Simulation summary

At the HSE06 hybrid DFT level, cubic Ba2ZrTiO6 [#225] (initial structure: R3m) shows a calculated minimum vertical band gap of 3.857 eV.
At the Stillinger-Weber (force field) level, trigonal Hg2SeTe [#156] (in the Cd2SeTe lattice) shows a Hill shear modulus of 16.02 GPa, a modulus of elasticity (Hill average) of 43.13 GPa, a C11 of 68.98 GPa, a C12 of 37.24 GPa, a C13 of 33.80 GPa and a C33 of 73.35 GPa.
According to GGA-PBE, rhombohedral Ta2NbVC3 [#160] (at 5 GPa) has an average DOS within approximately ±0.2 eV of the Fermi level of 0.429 states/eV per atom.
According to PET-OMAD-S+D3(BJ) (machine-learned potential), wurtzite InN [P63mc] (remark: without LO-TO splitting) has a highest optical phonon frequency at Γ of 571 cm⁻¹. As measured, InN (F-43m) has a highest zone-centre phonon of 457 cm⁻¹ (film, Raman scattering).
According to HSE06@PBE, orthorhombic Cd4ZnTe5 [#44] ((001) biaxial strain, ε = -3%) has a calculated minimum vertical band gap of 1.407 eV. Experimentally, Cd0.8Zn0.2Te (alloy, F-43m) has an optical gap of 1.57 eV (300 K, transmission cut-on energy, optical transmission).
At the GGA-PBEsol level, InH3 [R-3c] (on the lattice of RuH3) shows an average DOS within approximately ±0.4 eV of the Fermi level of 0.053 states/eV per atom.
At the HSE06@PBE level, an ultrathin sheet of InGaSe2 (uniaxial Δa/a_0 = +0.8%, with a the shortest lattice vector) (remark: doubtful) shows an electron affinity (EA) of 3.88 eV.
According to PET-OMAD-S (machine-learned potential), monoclinic BaSrBi2Sb2 [#8] has a lowest zone-center optical phonon frequency (negative if imaginary) of 33.87 cm⁻¹.
At the GGA-PBE level, ZrSiO4 [P4/nbm] shows a volume of 10.0 Å3/atom. In the lab, ZrSiO4 (I41/amd) shows a volume of 10.91 Å³/atom (diffraction).
According to PBE0, CuPt-ordered In2PAs has a calculated electronic band gap of 1.49 eV.
According to GGA-PBE, hexagonal AgIn [#187] ((11-20) biaxial strain, ε = -2%) has an average DOS within approximately ±0.2 eV of the Fermi level of 0.314 states/eV per atom, an average electron speed at the Fermi level of 11.18 10⁵ m/s and an average in-plane stress (tensile positive) of -1.247 GPa.
According to vdW-DF-cx, 2H-SiC [#186] (starting prototype: wurtzite) has an E_f of -0.24 eV/atom. Experiment gives SiC (cubic, beta, F-43m) a formation enthalpy of -65.3 kJ/mol (298.15 K).